DFT results

Compound	Space group	Case	Method	Result	experiment
α-NaHg	-	-	PET-OMat-S (machine-learned potential)	volume per atom 26.6 Å³ per atom	volume 25.26 Å³/atom (diffraction)
NbCo2	P63/mmc, hexagonal	+1.6% biaxial strain parallel to (0001)	r²SCAN-L	magnetic moment 0.51 Bohr magnetons per atom	-
CaLaGaSn	Amm2, orthorhombic	-	r2SCAN	incompressibility 51 GPa	-
La2Y3LuO9	P3m1, trigonal	-	SevenNet-0 (machine-learned potential)	incompressibility 129 GPa	-